DFT results

Task: estimate the GGA-PBEsol result for AgPt₃Au₂ (C2) (+0.8% biaxial strain in the (001) plane).
Answer: volume per atom 16.0 A^3/atom

Q: What does LDA give for SnPtS₂Se₂ (P3m1) (remark: doubtful: the gap is so narrow that the bands may be crossed or inverted)?
A: The calculated band gap is 0.14 eV.

Q: What does HSE06@PBE give for KSrCO₃F (P-6m2) (-1% biaxial strain in the (0001) plane)?
A: The calculated minimum direct band gap is 5.891 eV.
When unstrained KSrCO3F (P-6m2) is measured, the optical gap is 6.36 eV (single crystal, UV transmission cut-off wavelength).

Task: estimate the GGA-PBEsol result for ordered Cu₃Sn₀.₅Ge₀.₅ (Pmm2).
Answer: volume per atom 13.1 A^3/atom

Q: What does GGA-PBEsol give for strontium dihydride (Fm-3m)?
A: The volume per atom is 16.2 A^3/atom.
Experimentally, SrH2 (Pnma) has a volume of 14.93 Å³/atom (293 K, diffraction).

Task: estimate the PBE+D3(BJ) result for Cd₃SSeTe (Cc).
Answer: volume per atom 29.6 A^3/atom

Q: What does HSE06@PBE give for cadmium(II) sulfate (Cmcm) (on the lattice of CaSO4)?
A: The calculated band gap is 4.92 eV.

Q: What does MACE-MPA-0 (machine-learned potential) give for CoNiSn2 (P-3m1)?
A: The wavenumber of the lowest-lying optical phonon at the Brillouin zone centre (negative if imaginary) is 138.7 1/cm.

Q: What does PET-OMat-S (machine-learned potential) give for ordered Ta₀.₅Nb₀.₅N (P-6m2)?
A: The elastic stiffness constant C44 is 154.4 GPa.

Q: What does revPBE give for CrFe₃O₆ (R3)?
A: The highest spin moment of any atom is 3.500 Bohr magnetons.

Task: estimate the HSE06@PBE result for a nanosheet of GeBiSbTe₄ (-0.5% biaxial strain in its plane) (remark: doubtful).
Answer: electron affinity χ 4.41 eV

Q: What does GGA-PBE give for LiBeSb (P63mc)?
A: The calculated band gap is 0.82 eV.

Task: estimate the Tersoff (force field) result for ordered Ge₀.₈Si₀.₂ (C2/m) (-1.6% biaxial strain in the (100) plane).
Answer: volume per atom 21.5 A^3/atom

Task: estimate the LDA result for MoPtNiAl₃ (Amm2) (-1.2% uniaxial strain along [100]).
Answer: DOS within ~0.2 eV of EF 0.694 states/eV per atom

Q: What does GGA-PBE give for VFeCoNi (Pmmm) (remark: doubtful)?
A: The net spin moment is 0.45 μ_B/atom.

Q: What does r²SCAN give for PbIn2O4 (Ama2) (+2.25% shear strain between [001] and [010])?
A: The calculated band gap is 2.86 eV.